Task: estimate the r²SCAN result for NaCl-type tin arsenide.
Answer: formation energy from the elements -0.05 eV per atom

Task: estimate the r²SCAN result for Hf2Zn (I4/mmm).
Answer: formation energy from the elements -0.21 eV per atom

Q: What does r²SCAN give for Zr3Ni4Si4 (Immm)?
A: The formation energy from the elements is -0.86 eV per atom.

Q: What does HSE06 give for FeSi-type RuGe?
A: The formation energy from the elements is -0.46 eV per atom.

Task: estimate the r²SCAN result for Mg2ZrSn (P4/nmm).
Answer: formation energy from the elements -0.11 eV per atom

Task: estimate the HSE06+D3 result for w-aluminum nitride.
Answer: formation energy from the elements -1.59 eV per atom
In the lab, it shows a formation enthalpy of -318.6 kJ/mol, or -1.651 eV/atom (hexagonal).

Q: What does r²SCAN give for Mg2MnF6 (P42/mnm)?
A: The formation energy from the elements is -3.51 eV per atom.

Q: What does r²SCAN give for AgCuZnGeTe4 (I-4)?
A: The formation energy from the elements is -0.23 eV per atom.

Q: What does r²SCAN give for Sc2Hf3N4 (P-3m1)?
A: The formation energy from the elements is -1.89 eV per atom.

Q: What does r²SCAN give for Ta3Al2C (P4132)?
A: The formation energy from the elements is -0.53 eV per atom.

Task: estimate the vdW-DF3-opt2 result for Mg4ZnO5 (I4/m).
Answer: formation energy from the elements -2.64 eV per atom

Q: What does r²SCAN+U give for Ti2VO4 (P4122)?
A: The formation energy from the elements is -2.83 eV per atom.

Q: What does r²SCAN give for Y4Zn3In (R-3m)?
A: The formation energy from the elements is -0.45 eV per atom.

Q: What does r²SCAN give for Ba3Ru2O9 (R-3m)?
A: The formation energy from the elements is -2.02 eV per atom.

Q: What does r²SCAN give for Th2Cu2Sn (Cmmm)?
A: The formation energy from the elements is -0.39 eV per atom.

Task: estimate the r²SCAN result for alpha-gadolinium.
Answer: formation energy from the elements 0.00 eV per atom

Task: estimate the r²SCAN+rVV10 result for zinc-blende GaBi (F-43m).
Answer: formation energy from the elements 0.01 eV per atom

Task: estimate the HSE06+D3 result for ScInS3 (Cmc21).
Answer: formation energy from the elements -1.42 eV per atom

Q: What does r²SCAN+rVV10 give for Sc3AsTe2 (R-3m)?
A: The formation energy from the elements is -1.49 eV per atom.

Q: What does r²SCAN+rVV10 give for InAsSe (Pnma)?
A: The formation energy from the elements is -0.41 eV per atom.

Task: estimate the r²SCAN+rVV10 result for Mg3TeO6 (R-3).
Answer: formation energy from the elements -2.39 eV per atom

Task: estimate the r²SCAN result for scandium monogermanide (Cmcm).
Answer: formation energy from the elements -0.90 eV per atom

Q: What does r²SCAN+rVV10 give for BiScSe3 (Pnma)?
A: The formation energy from the elements is -1.19 eV per atom.

Task: estimate the r²SCAN result for Nb5CuSn3 (P63/mcm).
Answer: formation energy from the elements -0.17 eV per atom

Q: What does r²SCAN give for PX-phase lead titanate?
A: The formation energy from the elements is -2.54 eV per atom.
In the lab, PbTiO3 (P4mm) shows a formation enthalpy of -1194 kJ/mol (298 K, Kubaschewski's thermochemical tables).

Q: What does r²SCAN+rVV10 give for Ta3O2 (Aem2)?
A: The formation energy from the elements is -1.69 eV per atom.

Task: estimate the r²SCAN result for Cs4Pt3Hg10 (I4/mmm).
Answer: formation energy from the elements -0.33 eV per atom

Q: What does PBE0 give for thortveitite-type indium disilicate?
A: The formation energy from the elements is -2.37 eV per atom.

Task: estimate the r²SCAN+rVV10 result for Cd4TeSeS2 (I-42m).
Answer: formation energy from the elements -0.68 eV per atom

Q: What does r²SCAN give for Y2C2Te (C2/c)?
A: The formation energy from the elements is -0.92 eV per atom.

Task: estimate the r²SCAN+rVV10 result for CaPd6Sn4 (P-6m2).
Answer: formation energy from the elements -0.63 eV per atom

Q: What does r²SCANh give for MgBe2N2 (P-3m1)?
A: The formation energy from the elements is -1.23 eV per atom.